First-principles data

- ordered NiGe₀.₂₅Si₀.₇₅ [No. 38]: GFN1-xTB (tight binding) volume 13.4 Å3/atom
- Fe₃LaBa₂O₉ [No. 164], at 10 GPa: LDA volume 10.7 Å3/atom
- CsCu2Cl3 [Cmcm], +1.6% biaxial strain in the (001) plane: PET-OMat-S+D3(BJ) (machine-learned potential) volume 25.8 Å3/atom; vs measured: unstrained CsCu2Cl3 (Cmcm): volume = 26.32 Å³/atom (diffraction)
- FePO₄-II: PBE (remark: not the ground state) volume 11.3 Å3/atom; vs measured: FePO4 (P3121): volume = 13.73 Å³/atom (diffraction)